Compound	Symmetry	System	Functional	Remark	Result	measured
ScZrNi$_{2}$	Cmmm	-	r2SCAN	-	a 6.357 Å; unit-cell parameter b 6.395 Å; c-axis lattice parameter 3.142 Å; density 6.591 g/cm^3; average nearest-neighbour interatomic distance 2.748 Å; avg. distance from Zr to its 14 NNs 2.930 Å	-
GeSi$_{8}$C	R3m	-	PET-OMat-S (machine-learned potential)	-	formation enthalpy 0.20 eV atom⁻¹	-
Ca$_{3}$BBiO$_{3}$	P6$_{3}$/mmc	-	r2SCAN	without LO-TO splitting	top zone-centre optical mode 1267 1/cm	-
KLaIn$_{2}$I$_{5}$Cl	P1	-	PBEsol	-	formation enthalpy -1.30 eV atom⁻¹	-
Ga$_{4}$Al$_{3}$As$_{7}$	R3m	-	PBEsol	-	conduction-band effective mass 0.06 m_e	-
Ti$_{2}$As	I4/mmm	-	MS2	doubtful: it includes the strain energy of another functional's geometry	formation enthalpy -0.90 eV atom⁻¹	-
RuIrGe$_{2}$	Pmc2$_{1}$	-	SevenNet-l3i5 (machine-learned potential)	-	volume per atom 15.4 Å^3/atom	-
TaMo$_{4}$N$_{5}$	Amm2	-	MACE-MPA-0 (machine-learned potential)	-	volume per atom 10.1 Å^3/atom	-
CoNi7	Fm-3m	-	r2SCAN	-	elastic modulus C$_{44}$ 147.8 GPa; largest local spin magnetic moment μ$_{spin}$ 1.963 μ_B; Poisson's ratio from the Hill-averaged bulk and shear moduli 0.284; v$_{L}$ (polycrystal) 6.218 km s⁻¹; transverse wave speed c$_{T}$ in a polycrystalline solid 3.412 km s⁻¹; Debye characteristic temperature from elastic data 515.9 K	-
PdPtNi$_{2}$Ge$_{2}$	P4mm	-	r2SCAN	-	phonon contribution to the basal-plane electrical resistivity at 300 K 12.93 micro-ohm cm; c-axis ρ$_{e}$-ph at 300 K 17.95 micro-ohm cm; λ$_{e}$-ph 0.142; electron MFP at 300 K 19.64 nm	-
MoCu$_{3}$	P6$_{3}$/mmc	-	AM05	-	volume per atom 12.4 Å^3/atom	-
KBiS2	P-3m1	-	r2SCAN	-	volume per atom 27.6 Å^3/atom	KBiS2 (R-3m): volume 27.18 Å³/atom (293 K, diffraction)
GaAl2N3	P-3m1	+2.4% shear strain between [0001] and [1-100]	r2SCAN	-	lowest optical phonon frequency at Γ (imaginary shown as negative) 150.5 1/cm; mean κ$_{lat}$ (T = 300 K) 21.42 W/mK; κ$_{ph}$(300 K) perpendicular to the c axis 22.99 W/mK; lattice thermal conductivity κ$_{L}$ along c at 300 K 18.28 W/mK; isotopically pure lattice thermal conductivity κ$_{pure}$ at 300 K, averaged over x, y and z 21.56 W/mK	-
SrCaF$_{4}$	P4/mmm	-	PET-MAD-S 1.6+D3(BJ) (machine-learned potential)	-	formation enthalpy -4.30 eV atom⁻¹	-
NaSnSb	R3m	-	PBEsol	-	theoretical E$_{gap}$ 0.00 eV	-
RbTaOBr$_{4}$	C2	-	SevenNet-l3i5+D3(BJ) (machine-learned potential)	-	volume per atom 27.7 Å^3/atom	-
Al$_{2}$B$_{4}$As$_{3}$Sb$_{3}$	P3m1	-	r2SCAN+SOC	-	harmonic average of the effective mass of holes over crystal directions 0.223 m_e	-
Sc$_{2}$SiSe	R$\bar{3}$m	-	PBEsol	-	density 4.136 g/cm^3; average nearest-neighbour interatomic distance 2.686 Å; a 3.783 Å; c-axis lattice parameter 19.14 Å; average distance from the Si site to its 6 nearest neighbors 2.667 Å	-
Y$_{3}$CuO$_{6}$	P$\bar{1}$	-	PBEsol	-	volume per atom 12.7 Å^3/atom	-
SnSi$_{2}$	Imma	external pressure of 1 GPa	revTPSS	-	mean density of states in a window of roughly ±0.2 eV centred on E$_{F}$ 0.122 states/eV per atom	-
ZnGa2SiN4	Pmm2	-	PBEsol	-	formation enthalpy -0.65 eV atom⁻¹	-
Ge4SnS3Se2	Imm2	-	r2SCAN	doubtful: it relaxed to a cell whose proportions differ from the given one's by over 8%	lowest optical phonon frequency at Γ (imaginary shown as negative) -103.4 1/cm	-
Nb$_{4}$Rh$_{4}$Ga$_{2}$BiSb	I$\bar{4}$	-	HSE06	without LO-TO splitting	top zone-centre optical mode 252 1/cm	-
Al$_{4}$AsSb$_{3}$	P3m1	-	PET-OMat-S (machine-learned potential)	-	lowest optical phonon frequency at Γ (imaginary shown as negative) 42.16 1/cm; mean κ$_{lat}$ (T = 300 K) 23.04 W/mK; κ$_{ph}$(300 K) perpendicular to the c axis 25.18 W/mK; lattice thermal conductivity κ$_{L}$ along c at 300 K 18.75 W/mK; isotopically pure lattice thermal conductivity κ$_{pure}$ at 300 K, averaged over x, y and z 23.38 W/mK	-